Within PET-OMAD-S (machine-learned potential), Ge3Sn6C (R3m) (at 1.5 GPa) is found to have a volume of 26 Å^3/atom.
Within M05, ceria (ceric oxide) is found to have a calculated band-gap energy of 4.4 eV. In experiments on CeO2 (Fm-3m), the band gap is 3.2 eV (bulk).
Within hybrid DFT (HSE06), WTa₂CN₂ (Amm2) (remark: doubtful: it includes the strain energy of another functional's geometry) is found to have a formation energy from the elements of -0.9 eV/atom.
ScTiAu4Al2 (P4/mmm) was studied in vdW-DF3-opt2, where its volume equals 17 Å^3/atom.
TaRhBa₂O₆ (Fm3̄m) was studied in PBE0-1/3, where its calculated band-gap energy equals 4.8 eV.
YLi₃P₂ (P3̄m1) was studied in DFT (r2SCAN), where its harmonic average of the effective mass of holes over crystal directions equals 0.338 m_0.
YPt2In (Fm-3m) (on the lattice of ScPt2In) was studied in hybrid DFT (HSE06), where its electronic density of states near the Fermi level (within about 0.2 eV) equals 0.334 states/eV per atom and its average Fermi velocity equals 9.795 10⁵ m/s.
AgLa₂Sr (P4mm) was studied in PBEsol+D3(BJ), where its volume equals 30 Å^3/atom.
BiLi₂Rb (R3̄m) was studied in DFT (r2SCAN), where its effective mass of electrons equals 0.15 m_0.
ScHf2B6 (P6/mmm) was studied in DFT (r2SCAN), where its electronic density of states near the Fermi level (within about 0.2 eV) equals 0.153 states/eV per atom.
Within DFT (r2SCAN), CoMoNb₂ (P4/mmm) (uniaxially strained by +2.4% along [001]) is found to have a volume of 16 Å^3/atom.
SnGe₅P₆ (Cm) was studied in HSE06+D3(BJ), where its volume equals 21 Å^3/atom.
Al₃PtZr₃Si₂ (P6̄2m) was studied in DFT (PBEsol), where its incompressibility equals 140 GPa.
Hg₂MgCl₆ (C2/m) was studied in r²SCAN+D3(BJ), where its average distance d_avg from Hg to the 6 nearest atoms equals 2.679 Å.
Ca3NSb (Pm-3m) (at 4.5 GPa) was studied in HSE06@PBE, where its calculated minimum direct energy gap equals 1.213 eV.
Within DFT (PBEsol), Nb2Se5 (C2/c) is found to have a unit cell dimension a of 15.47 Å, a b lattice parameter of 6.481 Å, a lattice parameter c of 6.579 Å, a mass per unit volume of 6.006 g cm⁻³, a mean distance to the closest neighbouring atom of 2.465 Å and a β (conventional cell) of 103.2 °.
FeCoB₂ (Amm2) was studied in hybrid DFT (HSE06), where its magnetic moment equals 0.8 μ_B/atom.
CaAu2AgZn2 (P-3m1) was studied in PBEsol+D3, where its volume equals 18 Å^3/atom.
Within DFT (PBEsol), Mg7Se3Te4 (R3m) is found to have a volume of 30 Å^3/atom.
Within DFT (PBEsol), KIrTe2 (P-3m1) (remark: doubtful) is found to have a mean electronic dielectric constant ε_∞ of 12.72 and a direction-averaged n(0) of 3.566.
sulfur(VI) oxide (P2₁/c) (+4.5% shear, axes [001] and [010]) was studied in HSE06+D3(BJ), where its calculated minimum direct energy gap equals 7.846 eV, its strain energy equals 0.584 meV atom⁻¹ and its τ equals 0.310 GPa.
Within DFT (PBEsol), ordered Sc₂S₂Te₀.₅Se₀.₅ (Imm2) is found to have a volume of 29 Å^3/atom.
Within PET-OMat-S (machine-learned potential), HfAuCu4 (F-43m) (+2% biaxial strain in the (001) plane) is found to have a volume of 14 Å^3/atom.
SnRbH (Ama2) was studied in DFT (r2SCAN), where its volume equals 31 Å^3/atom.
Within hybrid DFT (HSE06), La₂CaTe₃ (P3̄m1) (+5.4% shear, axes [0001] and [11̄00]) is found to have a lowest zone-centre optic mode frequency (negative when imaginary) of 66.54 1/cm.
Within DFT (r2SCAN), stannite copper manganese tin sulfide (I4̄2m) (remark: without LO-TO splitting) is found to have a top zone-centre optical mode of 342 1/cm.
GaInTe₃ (Cmc2₁) (+4.5% strain along the [100] axis, no transverse cell relaxation) was studied in HSE06+D3(BJ), where its calculated minimum direct energy gap equals 1.064 eV, its strain energy equals 13.82 meV atom⁻¹ and its σ (uniaxial, tension positive) equals 3.044 GPa.
Within hybrid DFT (HSE06), SrRh2GeP (I4mm) is found to have a calculated band-gap energy of 0.0 eV.
Within DFT (r2SCAN), Ru₂TbB₂ (I4/mmm) is found to have a lowest zone-centre optic mode frequency (negative when imaginary) of 92.76 1/cm.
Lu2O2Te (P-3m1) was studied in DFT (r2SCAN) (remark: doubtful), where its static k value equals 15.
CuLaS₂ (R3̄m) was studied in DFT (PBEsol), where its volume equals 29 Å^3/atom. In the lab, CuLaS2 (P21/c) shows a volume of 20.70 Å³/atom (diffraction).
HfScN₂ (P6₃/mmc) was studied in PET-OMat-S (machine-learned potential), where its incompressibility equals 212 GPa.